Calculated properties

1. ZnAl (space group P63/mmc): DFT-r2SCAN resistivity at 300 K 6.5 μΩ cm
2. IrZn2 (space group Cmcm), element: Zn: PBEsol, harmonic root-mean-square displacement of Zn along one axis at 298 K by PBEsol 0.078 Å
3. CsPbPO4 (space group Pnma): DFT-r2SCAN highest vibration at Γ, without the longitudinal shift 1059 cm⁻¹, strongest Raman line between 120 and 400 cm⁻¹ 217 cm⁻¹, scattering efficiency of the strongest Raman line between 120 and 400 cm⁻¹ 130.7 10⁻⁹ per cm and steradian, scattering efficiency of all the Raman lines between 120 and 400 cm⁻¹, longitudinal ones aside 228.6 10⁻⁹ per cm and steradian, share of the strongest Raman line between 120 and 400 cm⁻¹ in the spectrum's area 28 %
4. Zn3In2S6 (space group P2/m): DFT-r2SCAN (remark: without LO-TO splitting) highest zone-center phonon 375 cm-1
5. potassium tetraperoxotantalate(V) (space group I-42m), compare: mixture: PBEsol against the same mixture energy in PBEsol above the mixture of its competing phases 101 meV per atom
6. Th3Ni3Sb4 (space group I-43d): r2SCAN+rVV10 formation energy -1.01 eV/atom
7. GaSiSe3 (space group R-3): HSE06+D3 volume 21.6 Å³/atom
8. RhSbTe (space group Pca2_1): DFT-r2SCAN density 8.72 g/cm³, energy above competing phases -64 meV/atom, cohesive energy 3.98 eV/atom [expt.: RhSbTe (pyrite type): density = 8.96 g/cm³ (298 K, X-ray density)]
9. tin monoarsenide (space group Pm-3m): r2SCAN+rVV10 magnetic moment 0.00 μB/atom
10. wurtzite cuprous hydride: DFT-r2SCAN volume 7.8 Å³/atom [expt.: volume = 8.36 Å³/atom (diffraction)]
11. BaCd2Sb2 (space group P-3m1): r2SCAN+rVV10 highest vibration at Γ, without the longitudinal shift 139 cm⁻¹, lowest optical vibration 42 cm⁻¹, frequency of Ba in step with its own copies 80 cm⁻¹
12. LiSi2N3 (space group Cmc2_1): DFT-r2SCAN electron effective mass 0.77 m_e
13. AgCuSe2 (space group P-4m2): DFT-r2SCAN formation energy -0.07 eV/atom
14. NiZrTe5 (space group Cmcm): r2SCAN+rVV10 formation energy -0.52 eV/atom
15. ErMgGa3 (space group I-4m2): DFT-r2SCAN formation energy -0.43 eV/atom
16. lithium hydride (space group P6_3/mmc): the Bethe-Salpeter equation (on r2SCAN's bands) binding energy of the lowest singlet exciton by the Bethe-Salpeter equation 0.480 eV, height of the first bright exciton above the lowest singlet 0.000 meV, total oscillator strength of the first bright exciton 3.89 per nm³, best-polarised oscillator strength of the first bright exciton 11.7 per nm³ [expt.: LiH (Fm-3m): exciton binding energy = 40 meV (single crystal, luminescence temperature quenching)]
17. NbBO4 (space group I4_1/amd): an independent-particle absorption spectrum (r2SCAN, shifted to HSE06's gap) electronic permittivity by independent particles 4.99, long-wave birefringence by independent particles 0.075, long-wave refractive index by independent particles 2.23, birefringence at 589 nm, if that lies below the direct gap 0.068, refractive index at 589 nm, if that lies below the direct gap 2.30, spread of the onset of absorption between polarisations 0.20 eV
18. Ti2Tc3CoGe2 (space group P-4m2): DFT-r2SCAN volume 13.8 Å³/atom
19. sulfur(VI) oxide (space group P2_1/c): r2SCAN+rVV10 formation energy -1.16 eV/atom [expt.: formation enthalpy = -454.51 kJ/mol (beta)]
20. NaPbF3 (space group P6_3): DFT-r2SCAN formation energy -2.65 eV/atom
21. SrZnAsF (space group P4/nmm): r2SCAN+rVV10 formation energy -2.14 eV/atom
22. ScMg2Zr2 (space group I4/mmm): anisotropic Eliashberg theory in PBEsol superconducting temperature by anisotropic Eliashberg theory 1.1 K
23. Tl2BeF4 (space group P3): DFT-HSE06 calculated band gap 3.71 eV
24. Li16In2S7 (space group I4/mmm), wavelength: 633, thickness: 10: r2SCAN, from the optical spectrum plasma energy of the free electrons 3.20 eV